Calculated properties

| Crystal | Symmetry | measured | Theory | Remark | Highest phonon wavenumber at q = 0 (without LO–TO splitting) [cm^-1] |
|---|---|---|---|---|---|
| BeMg2ZnSeTe3 | Amm2 | - | HSE06 hybrid DFT | without LO-TO splitting | 451 |
| epsilon-bismuth trioxide | - | - | DFT (PBEsol) | without LO-TO splitting | 584 |
| Ta2W5 | R-3m | - | DFT (PBEsol) | without LO-TO splitting | 204 |
| bismuth selenide bromide (BiSeBr) | P63mc | BiSeBr (Pnma): highest zone-centre phonon 180 cm⁻¹ (film, Raman) | r2SCAN+D3(BJ) | without LO-TO splitting | 192 |
| InAl2AsSb2 | P3m1 | - | BEEF-vdW | without LO-TO splitting | 316 |
| Mg2InPN4 | Pmn21 | - | r2SCAN+D4 | without LO-TO splitting | 917 |
| Nb2WAl3 | R-3m | - | DFT (PBEsol) | without LO-TO splitting | 554 |
| Nb4Se3S | P-6m2 | - | PET-OMat-S (machine-learned potential) | without LO-TO splitting | 327 |